* tetragonal barium tungstate: LDA (remark: without LO-TO splitting) highest-frequency Γ mode without LO–TO splitting 932 1/cm [experiment: highest zone-centre phonon 926 cm⁻¹ (scheelite, single crystal, 300 K, Raman scattering)]
* 9R-BaRuO3 (R-3m): vdW-DF3-opt2 (remark: without LO-TO splitting) highest-frequency Γ mode without LO–TO splitting 657 1/cm [experiment: highest zone-centre phonon 625 cm⁻¹ (9-layer polytype, single crystal, 300 K, Raman scattering)]
* Ta₂AlC MAX phase (P6₃/mmc): PBE+D3 (remark: without LO-TO splitting) highest-frequency Γ mode without LO–TO splitting 677 1/cm
* rock-salt potassium bromide: RPBE (remark: without LO-TO splitting) highest-frequency Γ mode without LO–TO splitting 83 1/cm [experiment: KBr (Fm-3m): highest zone-centre phonon 115 cm⁻¹ (film, far-infrared transmission)]
* ZnO (zinc oxide): revPBE+D3 (remark: without LO-TO splitting) highest-frequency Γ mode without LO–TO splitting 527 1/cm [experiment: highest zone-centre phonon 551.7 cm⁻¹ (single crystal, 10 K, inelastic neutron scattering)]
* delafossite LaCuO2 (R-3m): HSEsol (remark: without LO-TO splitting) highest-frequency Γ mode without LO–TO splitting 664 1/cm [experiment: highest zone-centre phonon 652 cm⁻¹ (3-layer polytype, powder, Raman)]
* fluorite-type strontium chloride (Fm3̄m): HSEsol (remark: without LO-TO splitting) highest-frequency Γ mode without LO–TO splitting 184 1/cm
* tetragonal silver gallium sulfide: r²SCAN (remark: without LO-TO splitting) highest-frequency Γ mode without LO–TO splitting 359 1/cm [experiment: highest zone-centre phonon 368.3 cm⁻¹ (E(TO) mode)]
* perovskite potassium cobalt fluoride: AM05 (remark: without LO-TO splitting) highest-frequency Γ mode without LO–TO splitting 409 1/cm [experiment: highest zone-centre phonon 423 cm⁻¹ (at room temperature, by infrared reflectivity, on a single crystal)]
* c-boron nitride: AM05 (remark: without LO-TO splitting) highest-frequency Γ mode without LO–TO splitting 1049 1/cm [experiment: highest zone-centre phonon 1056 cm⁻¹ (zinc blende (cubic), Raman scattering)]
* CdTe (cadmium telluride): rev-vdW-DF2 (remark: without LO-TO splitting) highest-frequency Γ mode without LO–TO splitting 136 1/cm [experiment: highest zone-centre phonon 141 cm⁻¹ (Raman scattering)]
* covellite copper(II) sulfide (P6₃/mmc): HSE06+D3 (remark: without LO-TO splitting) highest-frequency Γ mode without LO–TO splitting 531 1/cm [experiment: CuS (hexagonal, P63/mmc): highest zone-centre phonon 474 cm⁻¹ (film, Raman spectroscopy)]
* B1 lithium chloride: B3LYP (remark: without LO-TO splitting) highest-frequency Γ mode without LO–TO splitting 134 1/cm [experiment: LiCl (Fm-3m): highest zone-centre phonon 201 cm⁻¹ (film, far-infrared transmission)]
* BaMnO3 (P63mc): SCAN (remark: without LO-TO splitting) highest-frequency Γ mode without LO–TO splitting 686 1/cm [experiment: highest zone-centre phonon 660 cm⁻¹ (single crystal, 295 K, Raman)]
* trigonal lithium hexafluorozirconate: vdW-DF2 (remark: without LO-TO splitting) highest-frequency Γ mode without LO–TO splitting 547 1/cm
* pyrope (Mg₃Al₂Si₃O₁₂): rVV10 (remark: without LO-TO splitting) highest-frequency Γ mode without LO–TO splitting 1009 1/cm